Relaxed structures from a DFT study of Ir on Zr's site in ZrO2 (P42/nmc)

They can include metastable forms and reference structures, such as a clean host or a free molecule. Learned potentials proposed many of the starting structures, and made any amorphous part.

A periodic cell (1 Ir, 40 O and 19 Zr atoms, charge +3, net moment 2 μB), relaxed in DD-RSH-CAM with forces of up to 0.12 eV/Å left:
60
Lattice="3.6008 7.2017 -5.2272 3.6008 7.2017 5.2272 7.2017 -3.6008 -5.2272" pbc="T T T"
O 9.975 2.878 -8.1
O 10.012 6.07 -8.013
O 8.013 4.465 -7.591
Zr 6.239 4.466 -6.517
Zr 9.765 4.457 -6.539
O 6.276 6.28 -5.562
O 6.167 2.676 -5.469
O 10.037 2.723 -5.47
O 13.43 9.957 -5.499
O 9.948 6.203 -5.382
O 8.084 0.964 -5.033
O 8.122 4.434 -5.035
O 4.37 4.487 -5.045
O 11.779 8.047 -4.955
O 8.099 8.072 -4.823
Zr 8.156 -0.809 -3.953
Zr 4.511 6.234 -3.999
Zr 8.051 6.207 -3.957
Zr 11.704 9.904 -3.971
Zr 8.095 9.97 -4
Zr 4.496 2.748 -3.889
Zr 8.104 2.7 -3.866
Zr 11.616 6.336 -3.794
O 6.283 5.939 -3.04
O 6.323 10.268 -3.04
O 2.688 2.584 -2.937
O 9.904 2.568 -2.891
O 6.302 2.834 -2.891
O 9.833 9.727 -2.872
O 9.794 6.536 -2.787
O 7.998 0.942 -2.372
O 4.431 4.426 -2.41
O 8.209 4.461 -2.375
O 11.797 8.141 -2.364
O 8.176 11.778 -2.41
O 4.618 0.833 -2.259
O 4.945 8.129 -2.102
O 7.659 8.085 -2.098
Zr 6.319 4.408 -1.45
Zr 2.702 0.9 -1.376
Zr 6.288 11.797 -1.45
Zr 2.767 4.532 -1.288
Zr 10.046 8.146 -1.312
Zr 6.342 0.814 -1.165
Zr 9.864 4.588 -1.166
Ir 6.302 8.103 -0.929
O 6.223 6.379 -0.371
O 6.369 9.827 -0.367
O 6.376 2.648 -0.272
O 2.73 2.72 -0.333
O 9.857 6.4 -0.155
O 4.631 4.514 0.182
O 8.023 4.559 0.27
O 0.905 0.929 0.403
O 4.764 8.137 0.412
O 7.833 8.067 0.415
Zr 4.509 6.254 1.336
Zr 8.192 6.268 1.435
O 6.316 6.42 2.288
O 4.387 8.171 2.969

A periodic cell (1 Ir, 40 O and 19 Zr atoms, charge +2, net moment 3 μB), relaxed in DD-RSH-CAM with forces of up to 0.14 eV/Å left:
60
Lattice="3.6008 7.2017 -5.2272 3.6008 7.2017 5.2272 7.2017 -3.6008 -5.2272" pbc="T T T"
O 9.95 2.874 -8.125
O 10.001 6.096 -8.018
O 8.028 4.484 -7.582
Zr 9.814 4.455 -6.57
Zr 6.249 4.506 -6.518
O 6.298 6.32 -5.56
O 6.123 2.679 -5.518
O 10.081 2.721 -5.517
O 13.427 9.942 -5.525
O 9.99 6.174 -5.383
O 8.083 0.974 -5.03
O 8.122 4.425 -5.031
O 4.433 4.557 -5.046
O 11.731 8.06 -4.936
O 8.161 8.057 -4.797
Zr 4.522 6.277 -3.961
Zr 8.083 9.926 -3.962
Zr 11.704 9.903 -3.984
Zr 8.139 -0.795 -3.938
Zr 8.103 2.699 -3.855
Zr 4.489 2.808 -3.948
Zr 8.068 6.194 -3.94
Zr 11.628 6.34 -3.791
O 6.301 5.939 -3.059
O 6.305 10.267 -3.058
O 2.705 2.634 -2.931
O 9.924 2.569 -2.941
O 6.282 2.833 -2.942
O 9.857 9.731 -2.897
O 9.806 6.511 -2.791
O 7.998 0.953 -2.361
O 8.21 4.45 -2.364
O 4.424 4.455 -2.421
O 11.78 8.12 -2.355
O 8.182 11.75 -2.422
O 4.604 0.79 -2.224
O 4.882 8.116 -2.037
O 7.72 8.093 -2.033
Zr 2.703 0.901 -1.397
Zr 6.308 4.434 -1.445
Zr 6.3 11.77 -1.443
Zr 2.755 4.493 -1.29
Zr 9.996 8.148 -1.341
Zr 6.34 0.808 -1.149
Zr 9.866 4.594 -1.149
Ir 6.301 8.103 -0.856
O 6.205 6.267 -0.443
O 6.394 9.939 -0.439
O 2.708 2.681 -0.332
O 6.379 2.663 -0.297
O 9.816 6.428 -0.156
O 4.569 4.446 0.181
O 8.071 4.546 0.289
O 0.844 0.945 0.43
O 4.843 8.124 0.481
O 7.757 8.08 0.483
Zr 4.516 6.194 1.278
Zr 8.181 6.265 1.437
O 6.299 6.371 2.295
O 4.401 8.215 3.004

A periodic cell (1 Ir, 40 O and 19 Zr atoms, charge +1, net moment 2 μB), relaxed in DD-RSH-CAM with forces of up to 0.22 eV/Å left:
60
Lattice="3.6008 7.2017 -5.2272 3.6008 7.2017 5.2272 7.2017 -3.6008 -5.2272" pbc="T T T"
O 9.931 2.755 -8.15
O 8.057 4.448 -7.56
Zr 6.247 4.471 -6.638
Zr 9.82 4.521 -6.42
O 6.254 6.209 -5.556
O 9.842 2.629 -5.515
O 6.371 2.769 -5.519
O 9.806 6.399 -5.478
O 13.517 9.916 -5.516
O 4.362 4.405 -5.016
O 11.814 8.07 -4.958
O 8.018 0.882 -4.926
O 8.197 4.517 -4.925
O 7.998 8.125 -4.844
Zr 8.1 2.7 -3.958
Zr 4.466 6.204 -4.012
Zr 8.138 9.999 -4.012
Zr 8.022 -0.906 -3.913
Zr 4.557 2.635 -3.919
Zr 8.18 6.307 -3.917
Zr 11.701 6.297 -3.894
Zr 11.704 9.904 -3.901
O 2.729 2.727 -2.975
O 6.288 6.479 -2.96
O 6.318 9.726 -2.962
O 6.273 -0.978 -2.851
O 6.338 2.712 -2.875
O 9.86 2.684 -2.869
O 9.877 9.857 -2.926
O 9.93 6.375 -2.849
O 4.567 4.57 -2.412
O 8.036 11.636 -2.413
O 8.106 0.799 -2.344
O 4.482 0.896 -2.252
O 8.095 4.598 -2.348
O 11.749 8.158 -2.334
O 8.122 8.041 -2.12
O 4.489 8.171 -2.109
Ir 6.305 8.103 -1.701
Zr 2.754 4.53 -1.408
Zr 6.308 0.918 -1.327
Zr 9.889 4.487 -1.329
Zr 6.321 4.573 -1.289
Zr 6.281 11.639 -1.288
Zr 2.699 0.899 -1.198
Zr 9.987 8.077 -1.195
O 6.316 6.574 -0.448
O 6.302 9.632 -0.448
O 6.296 2.691 -0.292
O 2.767 2.792 -0.332
O 10.01 6.202 -0.252
O 4.649 4.6 0.213
O 7.998 4.534 0.267
O 1.023 0.877 0.394
O 4.113 8.131 0.464
O 8.496 8.071 0.459
Zr 8.101 6.306 1.335
Zr 4.44 6.365 1.317
O 6.272 6.273 2.254
O 4.518 8.098 2.982

A periodic cell (1 Ir, 40 O and 19 Zr atoms, net moment 1 μB), relaxed in DD-RSH-CAM with forces of up to 0.11 eV/Å left:
60
Lattice="3.6008 7.2017 -5.2272 3.6008 7.2017 5.2272 7.2017 -3.6008 -5.2272" pbc="T T T"
O 9.893 2.698 -8.158
O 8.09 4.487 -7.552
Zr 6.284 4.492 -6.608
Zr 9.864 4.524 -6.447
O 9.853 2.639 -5.532
O 6.363 2.762 -5.534
O 6.282 6.242 -5.534
O 9.822 6.389 -5.506
O 13.506 9.907 -5.527
O 4.394 4.446 -4.959
O 8.037 0.882 -4.918
O 8.18 4.516 -4.917
O 8.032 8.126 -4.884
O 11.797 8.071 -4.945
Zr 8.137 9.951 -3.95
Zr 8.029 -0.913 -3.911
Zr 4.537 2.646 -3.931
Zr 8.099 2.699 -3.948
Zr 4.462 6.253 -3.946
Zr 8.171 6.314 -3.917
Zr 11.716 6.283 -3.911
Zr 11.701 9.902 -3.931
O 6.27 -0.914 -2.882
O 2.726 2.738 -2.949
O 6.322 2.689 -2.9
O 9.878 2.716 -2.899
O 9.931 6.313 -2.881
O 6.302 6.463 -2.923
O 6.302 9.742 -2.922
O 9.909 9.909 -2.933
O 4.552 4.577 -2.35
O 8.049 11.63 -2.351
O 8.123 0.829 -2.326
O 4.47 0.904 -2.275
O 8.079 4.572 -2.329
O 11.714 8.118 -2.324
O 4.438 8.119 -2.238
O 8.169 8.087 -2.241
Ir 6.305 8.102 -1.673
Zr 2.716 4.51 -1.379
Zr 6.302 0.927 -1.345
Zr 9.895 4.474 -1.345
Zr 6.31 4.595 -1.259
Zr 6.291 11.607 -1.256
Zr 2.701 0.901 -1.218
Zr 9.942 8.077 -1.218
O 6.322 6.524 -0.389
O 6.305 9.679 -0.387
O 6.312 2.695 -0.301
O 2.742 2.76 -0.307
O 9.993 6.212 -0.279
O 0.987 0.877 0.348
O 8.02 4.53 0.279
O 4.622 4.559 0.27
O 4.165 8.121 0.418
O 8.448 8.082 0.419
Zr 8.082 6.318 1.314
Zr 4.458 6.355 1.299
O 6.272 6.265 2.277
O 4.531 8.098 2.955

A periodic cell (1 Ir, 40 O and 19 Zr atoms, charge -1), relaxed in DD-RSH-CAM with forces of up to 0.11 eV/Å left:
60
Lattice="3.6008 7.2017 -5.2272 3.6008 7.2017 5.2272 7.2017 -3.6008 -5.2272" pbc="T T T"
O 9.922 2.762 -8.13
O 8.11 4.505 -7.539
Zr 10.038 4.497 -6.601
Zr 6.343 4.503 -6.488
O 6.328 6.348 -5.57
O 6.245 2.67 -5.535
O 9.964 2.729 -5.534
O 9.977 6.25 -5.507
O 13.513 9.897 -5.523
O 4.566 4.552 -4.964
O 8.15 0.916 -4.927
O 8.057 4.483 -4.927
O 8.15 8.076 -4.894
O 11.634 8.124 -4.898
Zr 4.472 2.783 -3.958
Zr 8.16 -0.874 -3.911
Zr 8.104 2.699 -3.899
Zr 4.517 6.33 -3.919
Zr 8.047 6.271 -3.908
Zr 11.663 6.341 -3.905
Zr 8.09 9.871 -3.92
Zr 11.705 9.9 -3.904
O 2.678 2.624 -2.962
O 6.275 2.738 -2.952
O 9.933 2.661 -2.95
O 6.283 5.951 -3.046
O 6.323 10.249 -3.046
O 6.356 -0.986 -2.898
O 9.852 6.384 -2.899
O 9.885 9.837 -2.903
O 4.401 4.413 -2.353
O 8.207 11.787 -2.354
O 4.556 0.865 -2.292
O 8.053 0.975 -2.304
O 8.157 4.425 -2.304
O 11.699 8.094 -2.312
O 4.678 8.085 -2.247
O 7.929 8.113 -2.246
Zr 2.703 0.899 -1.408
Zr 6.261 4.457 -1.416
Zr 9.771 8.103 -1.373
Zr 6.347 11.743 -1.414
Zr 2.664 4.498 -1.261
Zr 6.314 0.893 -1.242
Zr 9.896 4.504 -1.241
Ir 6.303 8.099 -0.879
O 6.274 6.134 -0.371
O 6.335 10.065 -0.372
O 2.679 2.651 -0.343
O 6.297 2.702 -0.297
O 9.832 6.35 -0.28
O 0.854 0.923 0.334
O 4.439 4.448 0.263
O 8.174 4.475 0.329
O 4.641 8.102 0.339
O 7.965 8.099 0.339
Zr 4.534 6.217 1.269
Zr 8.147 6.258 1.321
O 6.33 6.375 2.264
O 4.452 8.134 2.936

A periodic cell (1 Ir, 40 O and 19 Zr atoms, charge -2, net moment 1 μB), relaxed in DD-RSH-CAM with forces of up to 0.17 eV/Å left:
60
Lattice="3.6008 7.2017 -5.2272 3.6008 7.2017 5.2272 7.2017 -3.6008 -5.2272" pbc="T T T"
O 9.846 2.353 -8.262
O 8.145 4.476 -7.528
Zr 6.303 4.538 -6.478
Zr 9.83 4.65 -6.434
O 6.425 2.72 -5.56
O 9.831 2.768 -5.597
O 13.653 9.872 -5.567
O 6.333 6.367 -5.486
O 9.814 6.445 -5.453
O 11.69 8.146 -4.982
O 8.021 8.203 -5.015
O 8.15 0.948 -4.946
O 4.725 4.484 -4.888
O 8.118 4.582 -4.903
Zr 8.042 -0.819 -4.017
Zr 4.471 2.688 -3.912
Zr 8.111 2.767 -3.93
Zr 4.524 6.272 -3.912
Zr 11.624 6.395 -3.875
Zr 8.052 6.455 -3.909
Zr 8.101 9.885 -3.878
Zr 11.686 9.919 -3.913
O 9.942 2.669 -2.969
O 6.313 -0.884 -2.88
O 6.293 2.629 -2.942
O 2.646 2.661 -2.928
O 6.33 6.05 -2.941
O 9.862 6.079 -2.922
O 6.228 9.818 -2.906
O 9.908 10.038 -2.919
O 8.283 8.098 -2.539
O 8.104 0.976 -2.371
O 4.473 0.917 -2.325
O 4.477 4.382 -2.257
O 4.278 7.705 -2.319
O 11.571 8.002 -2.342
O 8.099 11.703 -2.3
O 8.105 4.295 -2.233
Zr 6.299 0.997 -1.366
Zr 6.276 11.786 -1.359
Zr 2.684 0.952 -1.286
Zr 9.918 4.496 -1.32
Zr 2.638 4.56 -1.32
Zr 6.284 4.58 -1.333
Zr 9.793 8.131 -1.275
Ir 5.434 8.842 -1.291
O 2.591 2.729 -0.312
O 6.294 2.754 -0.28
O 10.013 6.305 -0.329
O 6.533 10.068 -0.258
O 6.338 6.092 -0.054
O 4.328 4.493 0.339
O 8.332 4.478 0.343
O 0.926 0.904 0.354
O 4.5 8.14 0.356
O 8.333 8.083 0.363
Zr 4.603 6.26 1.322
Zr 8.061 6.306 1.287
O 6.338 6.264 2.427
O 4.523 8.02 2.933

A periodic cell (1 Ir, 40 O and 19 Zr atoms, charge -3), relaxed in DD-RSH-CAM with forces of up to 0.16 eV/Å left:
60
Lattice="3.6008 7.2017 -5.2272 3.6008 7.2017 5.2272 7.2017 -3.6008 -5.2272" pbc="T T T"
O 9.858 2.292 -8.298
O 8.186 4.472 -7.554
Zr 6.342 4.519 -6.466
Zr 9.867 4.659 -6.422
O 9.737 2.747 -5.654
O 6.503 2.68 -5.602
O 13.662 9.83 -5.593
O 6.359 6.359 -5.484
O 9.757 6.458 -5.448
O 8.006 8.198 -4.978
O 11.639 8.157 -4.989
O 8.136 0.86 -4.91
O 8.101 4.58 -4.901
O 4.826 4.46 -4.835
Zr 8.108 2.723 -3.965
Zr 8.052 -0.925 -3.939
Zr 4.442 2.683 -3.853
Zr 4.52 6.268 -3.925
Zr 8.06 6.438 -3.895
Zr 11.645 6.379 -3.934
Zr 8.116 9.901 -3.9
Zr 11.69 9.914 -3.902
O 6.299 2.664 -2.956
O 9.944 2.722 -3.013
O 6.285 -0.798 -2.871
O 2.607 2.664 -2.875
O 6.307 6.08 -2.924
O 9.896 6.073 -2.928
O 6.263 9.927 -2.892
O 9.909 10.087 -2.945
O 8.305 8.1 -2.52
O 8.095 1.068 -2.368
O 4.213 7.802 -2.443
O 4.471 0.999 -2.297
O 8.104 4.347 -2.257
O 11.559 8.015 -2.345
O 8.121 11.755 -2.26
O 4.467 4.358 -2.224
Zr 6.31 1 -1.369
Zr 9.928 4.438 -1.362
Zr 6.254 11.696 -1.376
Zr 2.691 0.945 -1.267
Zr 2.611 4.526 -1.307
Zr 6.29 4.579 -1.347
Ir 5.378 8.968 -1.3
Zr 9.803 8.073 -1.249
O 2.623 2.709 -0.283
O 6.253 2.768 -0.292
O 9.973 6.245 -0.309
O 6.545 10.108 -0.153
O 6.333 6.084 -0.048
O 0.951 0.882 0.282
O 8.317 4.445 0.314
O 4.425 8.122 0.31
O 4.294 4.519 0.374
O 8.342 8.082 0.387
Zr 8.087 6.273 1.261
Zr 4.642 6.267 1.361
O 6.391 6.275 2.432
O 4.546 7.975 2.905

A periodic cell (1 Ir, 40 O and 19 Zr atoms, charge +1), relaxed in DD-RSH-CAM with forces of up to 0.22 eV/Å left:
60
Lattice="3.6008 7.2017 -5.2272 3.6008 7.2017 5.2272 7.2017 -3.6008 -5.2272" pbc="T T T"
O 9.923 2.778 -8.14
O 8.053 4.451 -7.543
Zr 6.245 4.492 -6.611
Zr 9.842 4.513 -6.448
O 9.885 2.623 -5.516
O 6.353 2.782 -5.514
O 6.297 6.223 -5.517
O 9.828 6.39 -5.507
O 13.49 9.919 -5.515
O 4.361 4.441 -4.97
O 7.978 0.897 -4.935
O 8.253 4.506 -4.924
O 7.995 8.131 -4.908
O 11.837 8.053 -4.939
Zr 4.481 6.25 -3.95
Zr 8.045 -0.912 -3.949
Zr 4.544 2.652 -3.927
Zr 8.097 2.7 -3.94
Zr 8.144 6.315 -3.939
Zr 11.695 6.282 -3.887
Zr 11.694 9.897 -3.906
Zr 8.102 9.954 -3.947
O 6.299 -1.025 -2.876
O 2.732 2.713 -2.934
O 6.321 2.729 -2.871
O 9.883 2.705 -2.889
O 6.304 6.429 -2.88
O 9.902 6.436 -2.882
O 6.283 9.775 -2.878
O 9.87 9.823 -2.909
O 4.548 4.568 -2.366
O 8.045 11.639 -2.371
O 8.102 0.843 -2.342
O 4.499 0.879 -2.293
O 8.103 4.572 -2.335
O 4.575 8.092 -2.317
O 8.017 8.111 -2.301
O 11.745 8.152 -2.323
Ir 6.291 8.095 -1.575
Zr 2.743 4.511 -1.385
Zr 6.307 0.926 -1.332
Zr 6.33 4.55 -1.276
Zr 9.9 4.463 -1.331
Zr 6.274 11.623 -1.264
Zr 2.701 0.901 -1.235
Zr 9.953 8.093 -1.22
O 6.328 6.552 -0.369
O 6.328 9.649 -0.368
O 6.338 2.67 -0.279
O 2.723 2.779 -0.288
O 9.991 6.214 -0.288
O 1.007 0.871 0.311
O 7.985 4.538 0.29
O 4.663 4.559 0.26
O 4.214 8.128 0.355
O 8.437 8.08 0.389
Zr 8.097 6.315 1.331
Zr 4.449 6.356 1.291
O 6.269 6.294 2.291
O 4.502 8.135 2.919

A periodic cell (1 Ir, 40 O and 19 Zr atoms, charge +5), relaxed in DD-RSH-CAM with forces of up to 0.22 eV/Å left:
60
Lattice="3.6008 7.2017 -5.2272 3.6008 7.2017 5.2272 7.2017 -3.6008 -5.2272" pbc="T T T"
O 9.937 2.822 -8.187
O 7.989 4.386 -7.7
Zr 6.219 4.416 -6.653
Zr 9.711 4.415 -6.626
O 10.199 2.714 -5.552
O 6.264 6.133 -5.551
O 6.342 2.761 -5.489
O 13.448 9.952 -5.541
O 10.079 6.173 -5.436
O 8.135 0.93 -5.083
O 8.228 4.419 -5.095
O 11.845 8.084 -5.089
O 8.076 7.986 -4.933
Zr 8.109 -0.886 -4.06
Zr 4.474 6.171 -4.099
Zr 8.136 9.858 -4.063
Zr 8.151 6.148 -4.003
Zr 11.675 9.949 -3.996
Zr 4.563 2.647 -3.928
Zr 8.092 2.671 -3.937
Zr 11.664 6.556 -3.804
O 2.75 2.705 -2.957
O 6.328 6.415 -2.97
O 6.298 9.735 -2.962
O 9.88 2.502 -2.892
O 6.329 2.767 -2.872
O 9.843 9.704 -2.911
O 6.338 -1.111 -2.847
O 9.806 6.539 -2.801
O 8.081 11.602 -2.55
O 8.053 0.793 -2.478
O 8.141 4.494 -2.49
O 4.554 4.561 -2.525
O 11.8 8.152 -2.424
O 4.579 0.799 -2.291
O 4.6 8.071 -2.209
O 7.902 8.143 -2.138
Ir 6.25 8.075 -1.643
Zr 6.314 4.384 -1.423
Zr 2.818 4.489 -1.421
Zr 6.246 11.73 -1.421
Zr 6.393 0.748 -1.291
Zr 2.807 0.817 -1.245
Zr 9.757 4.546 -1.24
Zr 10.02 8.121 -1.208
O 6.088 6.673 -0.478
O 6.122 9.474 -0.471
O 6.39 2.59 -0.306
O 2.782 2.714 -0.336
O 10.019 6.256 -0.222
O 4.704 4.411 0.071
O 7.962 4.624 0.131
O 7.865 11.557 0.083
O 1.016 0.852 0.263
O 8.428 8.076 0.382
Zr 4.479 6.029 1.293
Zr 8.17 6.355 1.373
O 4.313 8.1 1.555
O 6.285 6.314 2.269
O 4.446 8.151 2.97

A periodic cell (1 Ir, 40 O and 19 Zr atoms, charge +5, net moment 2 μB), relaxed in DD-RSH-CAM with forces of up to 0.12 eV/Å left:
60
Lattice="3.6008 7.2017 -5.2272 3.6008 7.2017 5.2272 7.2017 -3.6008 -5.2272" pbc="T T T"
O 9.917 2.752 -8.159
O 8.025 4.403 -7.671
Zr 6.221 4.432 -6.67
Zr 9.744 4.422 -6.609
O 6.256 6.143 -5.57
O 10.147 2.688 -5.514
O 6.35 2.781 -5.462
O 13.444 10.024 -5.513
O 10.12 6.18 -5.436
O 8.257 4.445 -5.067
O 11.894 8.099 -5.059
O 8.103 0.915 -5.049
O 8.104 7.974 -4.986
Zr 4.47 6.239 -4.064
Zr 8.099 -0.917 -4.018
Zr 8.117 2.681 -3.974
Zr 8.165 6.18 -3.977
Zr 8.123 9.802 -4.029
Zr 11.679 9.954 -3.956
Zr 4.619 2.683 -3.899
Zr 11.669 6.559 -3.799
O 6.325 6.536 -3.058
O 2.767 2.741 -3.008
O 6.304 9.606 -3.016
O 9.856 9.769 -2.891
O 6.315 -1.049 -2.833
O 9.871 2.6 -2.85
O 6.378 2.693 -2.838
O 9.844 6.46 -2.777
O 4.61 4.551 -2.493
O 8.085 4.552 -2.464
O 8.033 11.615 -2.514
O 8.125 0.746 -2.44
O 11.767 8.135 -2.392
O 4.571 0.816 -2.323
O 4.533 8.034 -2.348
O 7.976 8.111 -2.268
Ir 6.252 8.016 -1.692
Zr 2.82 4.486 -1.438
Zr 6.253 11.884 -1.36
Zr 6.4 0.724 -1.327
Zr 6.326 4.283 -1.344
Zr 9.753 4.608 -1.284
Zr 2.809 0.821 -1.243
Zr 9.972 8.131 -1.195
O 6.051 6.638 -0.536
O 6.007 9.313 -0.493
O 2.803 2.712 -0.363
O 6.406 2.546 -0.279
O 9.956 6.276 -0.19
O 4.706 4.385 0.114
O 7.843 11.579 0.117
O 1 0.876 0.202
O 7.939 4.614 0.154
O 8.351 8.118 0.337
Zr 4.463 6.009 1.304
Zr 8.171 6.381 1.354
O 4.378 8.091 1.522
O 6.283 6.27 2.239
O 4.469 8.144 2.936

A periodic cell (1 Ir, 40 O and 19 Zr atoms, charge +6, net moment 1 μB), relaxed in DD-RSH-CAM with forces of up to 0.15 eV/Å left:
60
Lattice="3.6008 7.2017 -5.2272 3.6008 7.2017 5.2272 7.2017 -3.6008 -5.2272" pbc="T T T"
O 9.999 2.947 -8.058
O 9.967 6.069 -8.003
O 7.963 4.484 -7.609
Zr 6.111 4.496 -6.565
Zr 9.641 4.489 -6.458
O 6.217 6.261 -5.516
O 13.437 9.977 -5.466
O 6.121 2.715 -5.421
O 9.941 2.694 -5.375
O 9.798 6.312 -5.374
O 8.05 1.001 -5.1
O 7.979 8.117 -5.096
O 8.053 4.478 -5.026
O 11.934 7.945 -5.029
Zr 4.437 6.316 -4.097
Zr 8.097 -0.737 -4.007
Zr 7.99 2.703 -3.976
Zr 8.082 6.349 -3.985
Zr 8.111 9.873 -3.999
Zr 11.764 9.891 -3.965
Zr 4.51 2.856 -3.827
Zr 11.637 6.358 -3.762
O 6.128 6.809 -2.95
O 2.695 2.67 -2.853
O 6.198 9.658 -2.866
O 9.912 9.903 -2.878
O 6.291 2.729 -2.779
O 9.885 6.424 -2.796
O 9.727 2.697 -2.747
O 4.495 0.803 -2.529
O 8.04 0.832 -2.459
O 4.549 4.533 -2.486
O 8.171 8.179 -2.48
O 11.834 8.216 -2.472
O 7.926 11.635 -2.473
O 7.989 4.698 -2.434
Ir 6.451 8.155 -1.62
Zr 10.027 8.291 -1.482
Zr 6.237 0.772 -1.382
Zr 9.766 4.509 -1.404
Zr 2.635 0.962 -1.274
Zr 6.322 4.3 -1.255
Zr 2.792 4.592 -1.323
Zr 6.188 11.79 -1.314
O 4.6 8.189 -0.989
O 6.685 6.647 -0.446
O 6.832 9.407 -0.352
O 6.373 2.538 -0.222
O 2.747 2.851 -0.233
O 10.05 6.278 -0.212
O 9.024 7.223 0.031
O 7.913 11.712 0.147
O 7.998 4.521 0.195
O 4.731 4.59 0.172
O 0.951 0.99 0.291
O 4.557 8.095 0.405
Zr 4.3 6.203 1.451
Zr 8.008 6.138 1.552
O 6.154 6.226 2.329
O 4.393 8.085 2.858

A periodic cell (1 Ir, 40 O and 19 Zr atoms, charge +5, atomic moments summing to 1.8 μB), relaxed in r2SCAN with forces of up to 0.34 eV/Å left:
60
Lattice="3.6008 7.2017 -5.2272 3.6008 7.2017 5.2272 7.2017 -3.6008 -5.2272" pbc="T T T"
O 9.931 2.771 -8.136
O 8.006 4.408 -7.707
Zr 6.224 4.429 -6.641
Zr 9.727 4.425 -6.619
O 10.132 2.698 -5.487
O 6.345 2.764 -5.453
O 6.266 6.148 -5.521
O 13.445 9.984 -5.49
O 10.114 6.17 -5.434
O 8.127 0.915 -5.089
O 8.218 4.443 -5.104
O 11.844 8.111 -5.099
O 8.106 7.972 -4.998
Zr 4.477 6.208 -4.066
Zr 8.155 9.821 -4.051
Zr 8.092 -0.91 -4.036
Zr 8.13 2.678 -3.974
Zr 8.161 6.175 -3.982
Zr 11.684 9.953 -3.966
Zr 4.59 2.65 -3.916
Zr 11.687 6.551 -3.829
O 2.759 2.704 -2.956
O 6.321 6.478 -2.965
O 6.318 9.631 -3.001
O 9.866 9.743 -2.881
O 6.306 -1.059 -2.836
O 9.88 2.577 -2.822
O 6.37 2.682 -2.834
O 9.851 6.466 -2.79
O 8.116 0.738 -2.486
O 4.589 4.547 -2.523
O 8.107 4.514 -2.506
O 8.05 11.575 -2.537
O 11.785 8.157 -2.435
O 4.568 0.83 -2.347
O 4.537 8.081 -2.308
O 8.004 8.101 -2.266
Ir 6.268 8.083 -1.637
Zr 6.325 4.306 -1.397
Zr 2.808 4.488 -1.428
Zr 6.255 11.792 -1.36
Zr 6.394 0.735 -1.335
Zr 2.804 0.824 -1.259
Zr 9.764 4.562 -1.278
Zr 9.986 8.118 -1.224
O 6.045 6.733 -0.386
O 6.075 9.503 -0.438
O 6.373 2.565 -0.276
O 2.79 2.714 -0.329
O 9.971 6.258 -0.198
O 4.703 4.41 0.074
O 7.926 4.622 0.117
O 7.876 11.573 0.099
O 0.998 0.86 0.197
O 8.36 8.091 0.31
Zr 4.465 6.014 1.312
Zr 8.146 6.36 1.344
O 4.339 8.088 1.489
O 6.275 6.292 2.295
O 4.461 8.137 2.935

A periodic cell (40 O and 20 Zr atoms), relaxed in DD-RSH-CAM:
60
Lattice="3.6008 7.2017 -5.2272 3.6008 7.2017 5.2272 7.2017 -3.6008 -5.2272" pbc="T T T"
O 9.907 2.694 -8.139
O 8.101 4.485 -7.54
Zr 6.298 4.49 -6.544
Zr 9.901 4.485 -6.532
O 6.311 2.696 -5.528
O 9.922 2.676 -5.526
O 6.319 6.279 -5.524
O 9.918 6.294 -5.532
O 13.512 9.899 -5.528
O 8.096 0.886 -4.928
O 4.493 4.489 -4.927
O 8.136 4.485 -4.928
O 8.107 8.088 -4.936
O 11.744 8.083 -4.926
Zr 8.103 -0.916 -3.92
Zr 4.502 2.688 -3.919
Zr 8.104 2.682 -3.918
Zr 4.5 6.294 -3.92
Zr 8.105 6.286 -3.92
Zr 11.709 6.283 -3.928
Zr 8.103 9.887 -3.918
Zr 11.704 9.885 -3.92
O 6.303 -0.924 -2.917
O 2.702 2.68 -2.909
O 6.304 2.69 -2.911
O 9.905 2.685 -2.912
O 6.305 6.286 -2.914
O 9.911 6.293 -2.919
O 6.303 9.886 -2.909
O 9.904 9.88 -2.915
O 4.502 0.887 -2.321
O 8.106 0.886 -2.312
O 4.505 4.488 -2.311
O 8.107 4.493 -2.314
O 4.504 8.085 -2.325
O 8.106 8.086 -2.318
O 11.71 8.1 -2.314
O 8.099 11.686 -2.315
Zr 2.704 0.887 -1.3
Zr 6.298 0.885 -1.316
Zr 2.705 4.486 -1.312
Zr 6.306 4.49 -1.299
Zr 9.909 4.488 -1.315
Zr 6.305 8.085 -1.318
Zr 9.907 8.09 -1.305
Zr 6.301 11.688 -1.294
O 2.719 2.694 -0.293
O 6.324 2.676 -0.301
O 6.318 6.297 -0.3
O 9.914 6.281 -0.303
O 6.315 9.877 -0.298
O 0.929 0.889 0.29
O 4.541 4.485 0.303
O 8.089 4.489 0.299
O 4.496 8.087 0.288
O 8.132 8.09 0.297
Zr 4.501 6.29 1.305
Zr 8.1 6.285 1.303
O 6.303 6.289 2.316
O 4.507 8.084 2.906
